DFT results

With LDA, we obtain for SiO2 (No. 180) a density ρ of 2.482 g/cm3, an average nearest-neighbor distance of 1.599 Å, a cell length a of 5.026 Å, a unit-cell edge length c of 5.512 Å and a shortest Si–X distance (X any atom) of 1.599 Å. In the lab, SiO2 (P6222) shows a density of 2.53 g/cm³ (β-quartz) and a = 5.01, c = 5.47 Å (β-quartz, high-temperature phase).

Calculations on Pb3In5 (No. 21) with LDA yield a mean density of states in a window of roughly ±0.2 eV centred on E_F of 0.502 states/eV per atom.

Calculations on ScGe2SbTe5 (No. 156) with r2SCAN yield a harmonic average of the effective mass of holes over crystal directions of 0.083 m_0.

Calculations on GeZrO4 (No. 115) with PBE yield a volume of 11 A^3/atom. In experiments on GeZrO4 (I41/a), the volume is 10.41 Å³/atom (diffraction).

Calculations on NbTi3C4 (No. 47) (under biaxial strain of +1.2% in the (001) plane) with LDA yield a calculated band gap of 0.0 eV.

Calculations on TiMoC2 (No. 123) with WC yield a mean density of states in a window of roughly ±0.2 eV centred on E_F of 0.406 states/eV per atom and a Fermi velocity averaged over the Fermi surface of 6.260 10⁵ m/s.

Calculations on In4NPAs2 (R3m) with PET-OMat-S (machine-learned potential) yield a B_0 of 58 GPa.

Calculations on tetragonal Ruddlesden-Popper Sr3Hf2O7 (under biaxial strain of -1.6% in the (001) plane) with PBE yield a volume of 15 A^3/atom.

With AM05, we obtain for NaLuTi2O6 (Amm2) (at 7.5 GPa) (remark: doubtful: the k-points may have missed a band edge, or a crossing of bands) an electron band mass of 1.37 m_0.

With PET-OMat-S+D3(BJ) (machine-learned potential), we obtain for Lu2MnS4 (Fd-3m) (+0.5% uniaxial strain along [110]) an elastic strain energy of 0.123 meV atom⁻¹ and a uniaxial stress σ (positive in tension) of 0.343 GPa.

Calculations on HfTaFe4 (No. 186) (under biaxial strain of -0.75% in the (0001) plane) with PBE yield a cell length a of 4.827 Å, a unit-cell edge length c of 7.970 Å, a density ρ of 12.04 g/cm3, an average nearest-neighbor distance of 2.546 Å, a shortest Hf–neighbor distance in the first coordination shell of 2.831 Å and a longest Hf–X distance (X = first-shell neighbor) of 2.968 Å.

Calculations on YNbO4 (No. 13) with HSE06@PBE yield a calculated band gap of 5.4 eV. Measurements on YNbO4 (C2/c) find a band gap of 4.1 eV.